DFT results

VMoS5 (space group I4mm, tetragonal)
functional: GGA-PBE
volume per atom: 30.5 Å3/atom

Mo2Se3Te (space group P3m1), +1% uniaxial strain along [11-20]
functional: PBE+D3(BJ)
volume per atom: 20.9 Å3/atom

Ga2Al3P4As (space group R3m, rhombohedral)
functional: GGA-PBEsol
volume per atom: 20.8 Å3/atom

Cu4SSe (space group Amm2)
functional: GGA-PBE
volume per atom: 17.8 Å3/atom

GeSi2N4 (space group Pm, monoclinic), under uniaxial strain of +1.6% in the [001] direction
functional: GGA-PBEsol
volume per atom: 11.2 Å3/atom

ScAlTe3 (space group P3m1)
functional: r2SCAN+D3(BJ)
volume per atom: 31.4 Å3/atom

Cd2MgWO6 (space group I4/m)
functional: LDA+U
volume per atom: 11.1 Å3/atom

BaSnS3 (space group P63/mmc, hexagonal)
functional: GGA-PBEsol
volume per atom: 25.1 Å3/atom

zinc blende GeC, -1.5% biaxial strain parallel to (110)
functional: WC
volume per atom: 11.9 Å3/atom

AgO4I (space group I-42m, tetragonal), +1% biaxial strain parallel to (001)
functional: vdW-DF-C09
volume per atom: 15.5 Å3/atom
measured: unstrained AgO4I (I41/a): volume = 14.51 Å³/atom (diffraction)

MnNiZn2 (space group P4/mmm)
functional: LDA
volume per atom: 11.5 Å3/atom

AgSbSeTe (space group P3m1, trigonal)
functional: GGA-PBE
volume per atom: 26.9 Å3/atom

NiFe (space group R-3m, rhombohedral), under uniaxial strain of -1% in the [11-20] direction
functional: MEAM (force field)
volume per atom: 11.4 Å3/atom
measured: unstrained NiFe (P4/mmm): volume = 11.49 Å³/atom (diffraction)

PdCoO2 delafossite
functional: LAK
volume per atom: 10.9 Å3/atom

TaVO5 (space group I4mm, tetragonal)
functional: GGA-PBE
volume per atom: 17.2 Å3/atom
measured: TaVO5 (Pnma): volume = 16.19 Å³/atom (diffraction)

face-centered cubic Co, under uniaxial strain of -0.75% in the [111] direction
functional: MEAM (force field)
volume per atom: 11.0 Å3/atom
measured: unstrained Co (Fm-3m): volume = 11.17 Å³/atom (diffraction)

NaOH (space group Pbcm, orthorhombic), +0.75% biaxial strain parallel to (010)
functional: MACE-MPA-0+D3(BJ) (machine-learned potential)
remark: doubtful: it relaxed to a cell whose proportions differ from the given one's by over 8%
volume per atom: 9.9 Å3/atom
measured: unstrained NaOH (P21/m): volume = 10.98 Å³/atom (diffraction)

CdBeSeTe (space group P3m1, trigonal)
functional: GGA-PBE
volume per atom: 26.1 Å3/atom

wurtzite InSb, -0.5% biaxial strain parallel to (0001)
functional: LDA
volume per atom: 33.7 Å3/atom
measured: unstrained InSb (F-43m): volume = 33.85 Å³/atom (diffraction)

Mg4NAsCl2 (space group I-4m2, tetragonal)
functional: GGA-PBEsol
volume per atom: 17.6 Å3/atom

tetragonal GeO2
functional: r²SCAN
volume per atom: 9.4 Å3/atom
measured: volume = 9.22 Å³/atom (diffraction)

Li6Hf2S7 (space group C2/c, monoclinic)
functional: GGA-PBE
volume per atom: 18.6 Å3/atom

PtPdNi2Si4 (space group Pm, monoclinic), -1.2% biaxial strain parallel to (001)
functional: PET-MAD-S 1.6 (machine-learned potential)
volume per atom: 13.2 Å3/atom

TiNbO4 (space group I-4m2), +1.2% biaxial strain in the (001) plane
functional: MACE-MPA-0 (machine-learned potential)
volume per atom: 12.6 Å3/atom

Ba3Fe2O5S (space group P4/mmm, tetragonal)
functional: MACE-MPA-0 (machine-learned potential)
volume per atom: 17.1 Å3/atom

L12 FeNi3, under uniaxial strain of +1% in the [001] direction
functional: SevenNet-0 (machine-learned potential)
volume per atom: 11.1 Å3/atom
measured: unstrained FeNi3 (Pm-3m): volume = 11.14 Å³/atom (diffraction)

ZrWMo2N4 (space group P2/m, monoclinic), under uniaxial strain of +3% in the [010] direction
functional: PET-MAD-S 1.6 (machine-learned potential)
volume per atom: 10.7 Å3/atom

WMoSTe3 (space group P3m1), +2.4% uniaxial strain along [1-100]
functional: rVV10
volume per atom: 24.7 Å3/atom

SnO2 (space group Fd-3m, cubic)
functional: GGA-PBE
volume per atom: 29.5 Å3/atom
measured: SnO2 (P42/mnm): volume = 11.92 Å³/atom (diffraction)

InAs, +1% biaxial strain parallel to (110)
functional: AM05
volume per atom: 29.3 Å3/atom
measured: unstrained InAs (F-43m): volume = 27.79 Å³/atom (diffraction)

PdFe (space group Pm-3m, cubic)
functional: r²SCAN
remark: not the ground state
volume per atom: 14.0 Å3/atom

TiNbAlC (space group P-3m1, trigonal), +1.5% biaxial strain parallel to (0001)
functional: PET-MAD-S 1.6 (machine-learned potential)
volume per atom: 14.5 Å3/atom